Computed values

1. BaSrZrTiO6 in Pmmm: SevenNet-0 (machine-learned potential) (remark: doubtful: the cell and its end members may not have kept one structure) energy of mixing from Ba2ZrTiO6 and Sr2ZrTiO6 in the P4/mmm structure 2.283 meV/atom
2. rhombohedral BiSbSe$_2$Te in R$\bar{3}$m, sheet, 1 ML: HSE06@PBE ionization energy 5.81 eV
3. rhombohedral AsGaInN in R3m, O-for-N substitution, 1-in-7 replacement: PBE+D3(BJ) (remark: doubtful: it includes the strain energy of another functional's geometry) substitution energy -2.21 eV
4. orthorhombic CoFe$_2$ in Fmmm, (001) slab, 18.1 Å slab: PBE mean distance to the nearest neighbour 2.437 Å, distance between the film's outermost nuclei 15.98 Å, shortest distance between two atoms 2.417 Å
5. 4H-SiC in P63mc, (10-10) surface, 8.0 Å film, hydrogen-capped: HSE06@PBE ionization energy 5.65 eV
6. rhombohedral Ge$_2$MgO$_6$Zn in R3, B-for-Ge substitution (site 2 of 2), 1-in-8 replacement: PBEsol net spin moment of the cell 1 μB, largest spin moment on one atom 0.142 μB
7. GeTe, neutral Te vacancy in a sheet, periodic cell with 36 atoms: HSE06 ionization energy 4.23 eV
8. LiZn in Pm-3m, (110) surface, 17.2 Å film: PBEsol work function 3.41 eV
9. wurtzite InN in P6$_3$mc, (10$\bar{1}$0) slab, 15.3 Å slab: PBEsol theoretical band gap 0.15 eV; vs experiment: bulk InN (wurtzite, P63mc): band gap 0.7 eV (298 K, approximate)
10. hexagonal GaSe in P6$_3$/mmc, (11$\bar{2}$0) slab, 7.7 Å slab: PBE+SOC ionization energy 5.00 eV; vs experiment: GaSe (P-6m2): ionisation energy 5.4 eV (ultraviolet photoemission in ultrahigh vacuum)
11. tetragonal Pt$_2$Si$_2$Th in P4/nmm: PBEsol density of states within about 0.2 eV of the Fermi level 0.330 states/eV per atom
12. hexagonal diamond Si, (0001) slab, H-capped slab of thickness 15.8 Å: PBEsol electron affinity 3.95 eV